With vdW-DF-cx, we obtain for C10H10Cl2HgN6O2 (P-1) (at 6 GPa) an electron effective mass of 4.02 m_e.
With HSE06, we obtain for Ag₃TlZrS₄ (P4̄3m) (-1% equibiaxial strain in (001)) a density of 4.996 g/cm³, a mean distance to the nearest neighbour of 2.551 Å, a shortest distance from Ag to its first shell of neighbours of 2.628 Å, a longest distance from Ag to its first shell of neighbours of 2.644 Å and a strain normal to the (001) plane of 0.806 %.
With PET-MAD-S 1.6 (machine-learned potential), we obtain for Sr₂Zn₃Ga₄Si (P4̄m2) a formation energy of -0.4 eV/atom.
Calculations on Ag₃NbSeTe₃ (R3m) with MGGAC yield an electron effective mass of 1.15 m_e.
Calculations on Pt₅GeP (P4/mmm) with GAM yield a density of states within about 0.2 eV of the Fermi level of 0.411 states/eV per atom, a shear modulus (Hill average) of 68.80 GPa, a Young's modulus (Hill average) of 184.5 GPa, an elastic constant C11 of 276.0 GPa, an elastic constant C12 of 213.2 GPa and an elastic constant C13 of 118.7 GPa.
Calculations on TaPtSi (Pnma) (+0.75% equibiaxial strain in (001)) with r2SCAN yield a lattice constant a of 6.482 Å, a lattice constant b of 3.830 Å, a lattice constant c of 7.344 Å, a density of 14.72 g/cm³, a mean distance to the nearest neighbour of 2.468 Å and a shortest distance from Pt to its first shell of neighbours of 2.379 Å. In the lab, TaPtSi (Pnma) shows a = 6.399, b = 3.815, c = 7.367 Å (powder XRD, on the paper's own axes).
With PET-OMat-S (machine-learned potential), we obtain for Mg2ZrTaN4 (Imma) (Imma order with 62% unlike pairs) a shear modulus (Hill average) of 151.7 GPa, a Young's modulus (Hill average) of 370.0 GPa, a highest zone-centre vibration of the computed cell of 646.2 cm⁻¹, an energy relative to the P2/m order of 25.71 meV/atom, a Poisson's ratio (Hill average) of 0.219 and a longitudinal speed of sound in a polycrystal of 7.655 km/s.
Calculations on PtSnMoSe6 (P3m1) with MS-PBEl yield a density of states within about 0.2 eV of the Fermi level of 0.173 states/eV per atom.
Calculations on MoH₃F₃ (R3m) (at p = 12 GPa) with r2SCAN+rVV10 yield an electron effective mass of 2.69 m_e.
Calculations on Ru4Co2PtNi (Amm2) with r2SCAN+rVV10 yield a magnetic moment of 0.7 μB/atom.
With r2SCAN, we obtain for CuAgAs2N4 (I-4) (on the lattice of CuAgP2N4) a calculated band gap of 0.9 eV.
With r2SCAN+D3(BJ), we obtain for Si₂HCl₅ (P2₁/c) a lowest optical phonon at the zone centre (negative if imaginary) of 19.91 cm⁻¹.
Calculations on Nb6AlGa (Pm-3) (on the lattice of Nb6AlSn) with HSE03 yield a density of states within about 0.2 eV of the Fermi level of 1.184 states/eV per atom.
Calculations on IrNi₃Ge₂Si₂ (Pm) (uniaxially strained by -2.4% along [001]) with r2SCAN yield a density of states within about 0.2 eV of the Fermi level of 0.280 states/eV per atom, an energy relative to the unstrained cell of 4.395 meV/atom and a uniaxial stress, positive in tension of -4.315 GPa.
With PET-OMAD-S (machine-learned potential), we obtain for LiCd₃Ta₂Pd₁₈ (I4mm) (remark: without LO-TO splitting) a highest zone-center phonon of 332 cm-1.
With MACE-MPA-0+D3(BJ) (machine-learned potential), we obtain for TiSiO4 (Pmmm) a volume of 9 Å³/atom.
Calculations on Sr₃Zn (P4/mmm) (+2% equibiaxial strain in (001)) with LDA yield a density of states within about 0.2 eV of the Fermi level of 0.739 states/eV per atom, a mean Fermi velocity of 4.052 10⁵ m/s, an energy relative to the unstrained cell of 3.383 meV/atom and a mean in-plane stress, positive in tension of 0.786 GPa.
With LDA, we obtain for Y₂SeO₆ (I4̄2m) ((110) plane strained biaxially by -3%, remaining dimensions unchanged) a calculated smallest direct gap of 3.869 eV.
With r2SCAN, we obtain for Ru₄PtGa₅ (P4/mmm) a lattice constant a of 3.027 Å, a lattice constant c of 14.95 Å, a density of 11.49 g/cm³ and a mean distance to the nearest neighbour of 2.583 Å.
Calculations on InSbSTe2 (Cm) with SCAN yield a density of states within about 0.2 eV of the Fermi level of 0.440 states/eV per atom.
With OFR2, we obtain for V₂CoNi₂Si₄ (P3m1) a volume of 13 Å³/atom.
With HSE06, we obtain for Nb₂Fe₃Sn₂ (R3m) a volume of 15 Å³/atom.
With SCAN+rVV10, we obtain for Cu₄CdHgBr₈ (Amm2) an electron effective mass of 0.25 m_e.
Calculations on MoSbF₆ (R3̄) with MGGAC yield a magnetic moment of 0.4 μB/atom.